Simulation summary

Within PET-OMat-S (machine-learned potential), WTiSi$_{2}$ (#44) (uniaxially strained by -1% along [001]) is found to have a volume per atom of 14.7 Å3/atom.

BaSrZrSnO$_{6}$ (#84) was studied in GGA-PBEsol, where its volume per atom equals 13.9 Å3/atom.

Within GGA-PBEsol, ordered Ba$_{0.5}$Sr$_{0.5}$PbO$_{3}$ (#123) is found to have a volume per atom of 15.4 Å3/atom.

HfCo2 (Fd-3m) (-1.5% biaxial strain in the (001) plane) was studied in MACE-MPA-0 (machine-learned potential), where its volume per atom equals 13.4 Å3/atom. Measurements on unstrained HfCo2 (Fd-3m) find a volume of 13.68 Å³/atom (diffraction).

NiAl (C2/m) (+1% biaxial strain in the (010) plane) was studied in r²SCAN, where its volume per atom equals 12.3 Å3/atom. As measured, unstrained NiAl (Pm-3m) has a volume of 11.96 Å³/atom (diffraction).

Within r²SCAN, Hf$_{3}$Zr$_{3}$AlSn (#148) is found to have a volume per atom of 21.4 Å3/atom.

Cs$_{2}$AuInBr$_{6}$ (#225) was studied in GGA-PBE, where its volume per atom equals 34.9 Å3/atom.

Within SevenNet-l3i5 (machine-learned potential), rhombohedral ErNbO2 (R-3m, no. 166) is found to have a volume per atom of 12.7 Å3/atom.

Within PBE+U, CaTlVO4 (P212121) is found to have a volume per atom of 16.4 Å3/atom.

Within RPBE, vanadium metal (V) (#229) is found to have a volume per atom of 13.9 Å3/atom. As measured, V (Im-3m) has a volume of 13.88 Å³/atom (diffraction).

Within PBE+D3(BJ), epsilon-bismuth sesquioxide (remark: doubtful) is found to have a volume per atom of 17.4 Å3/atom. In the lab, it shows a volume of 17.62 Å³/atom (293 K, diffraction).

In$_{2}$Al$_{2}$NAs$_{3}$ (#6) (uniaxially strained by -2.4% along [100]) was studied in DFT-LDA, where its volume per atom equals 20.5 Å3/atom.

Within PBE+D3(BJ), In2TeSe (R3m) is found to have a volume per atom of 31.9 Å3/atom.

Within GGA-PBE, Y$_{2}$TaAsO$_{8}$ (#8) (biaxial ε$_{∥}$ = -2%, (100) plane) is found to have a volume per atom of 12.2 Å3/atom.

Within DFT-LDA, CaH$_{2}$GeO$_{4}$ (#122) (3 GPa) is found to have a volume per atom of 9.6 Å3/atom.

ordered Ga$_{0.5}$Al$_{0.5}$As$_{0.5}$Sb$_{0.5}$ (#160) (biaxial ε$_{∥}$ = +2.4%, (0001) plane) was studied in DFT-LDA, where its volume per atom equals 26.1 Å3/atom.

Within GGA-PBEsol, Pb2NbSnO6 (P4/mmm) is found to have a volume per atom of 13.5 Å3/atom.

ZrMn6Al3As3 (P-6m2) (+4.5% biaxial strain in the (0001) plane) was studied in PET-OMat-S (machine-learned potential), where its volume per atom equals 15.3 Å3/atom.

VB (Fm-3m) was studied in DFT-LDA, where its volume per atom equals 9.3 Å3/atom. In experiments on VB (Cmcm), the volume is 9.16 Å³/atom (295 K, diffraction).

Within SevenNet-0 (machine-learned potential), MgPb (#123) (biaxial ε$_{∥}$ = +1.2%, (001) plane) (remark: doubtful: it relaxed to a cell whose proportions differ from the given one's by over 8%) is found to have a volume per atom of 26.7 Å3/atom.

Within GGA-PBEsol, InGaAlN$_{3}$ (#156) (biaxial ε$_{∥}$ = +1.5%, (0001) plane) is found to have a volume per atom of 12.6 Å3/atom.

Cu$_{2}$CdSnTe$_{4}$ (#121) (1 GPa) was studied in GGA-PBEsol, where its volume per atom equals 28.9 Å3/atom.

PtCu (P-6m2) was studied in GGA-PBE, where its volume per atom equals 14.0 Å3/atom.

WSiGe (#153) (uniaxially strained by -0.75% along [0001]) was studied in r2SCAN+D3(BJ)-ATM, where its volume per atom equals 14.0 Å3/atom.